First-principles data

crystal & symmetry & case & theory & result & observed \\
\hline
CdO (110) surface & Pm-3n & 8.8 Å film & r2SCAN & ionization energy 5.8 eV & - \\
L12 AuCu3 & Pm-3m & - & MACE-MPA-0 (machine-learned potential) & volume 14 Å³ per atom & volume = 13.08 Å³/atom (diffraction) \\
Ti2Rh6B & Fm-3m & Ta on the Ti site, 1 in 8 & SevenNet-0 (machine-learned potential) & substitution energy 0.2 eV & - \\
YCuIn (10-10) surface & P-62m & 6.4 Å film & SG4 & density of states within about 0.2 eV of the Fermi level 1.058 states/eV per atom & - \\